First-principles data

vdW-DF2 predicts that CdO (cadmium monoxide) (P6₃mc) has a mean atomic volume of 17.7 A^3/atom. In the lab, CdO (Fm-3m) shows a volume of 12.95 Å³/atom (diffraction).
HSE06 hybrid DFT predicts that the magnesium cadmium zinc sulfide MgCd₃Zn₂S₆ (P3m1) (ε_biax = -2% in the (112̄0) plane) has a mean atomic volume of 22.7 A^3/atom.
CHGNet 0.3.0 (machine-learned potential) predicts that tetragonal strontium nickel tungstate (+2% axial strain in the [001] direction) has a mean atomic volume of 12.9 A^3/atom. In the lab, unstrained Sr2NiWO6 (I4/m) shows a volume of 12.22 Å³/atom (diffraction).
MACE-MPA-0 (machine-learned potential) gives BaYLiSe3 (Cmcm) a mean atomic volume of 27.1 A^3/atom.
PET-OMat-S+D3(BJ) (machine-learned potential) predicts that Be2 Cd3 S1 Se4 (I4̄m2) (ε_biax = -1.5% in the (001) plane) has a mean atomic volume of 22.3 A^3/atom.
AM05 gives ScHfGa4 (F-43m) a mean atomic volume of 16.6 A^3/atom.
r²SCAN+D3(BJ) gives C₁₆H₄I₄N₄ (P1̄) a mean atomic volume of 15.1 A^3/atom.
DFT (PBEsol) gives the cesium rubidium silver arsenide CsRb₂Ag₃As₂ (R3̄m) a mean atomic volume of 29.6 A^3/atom.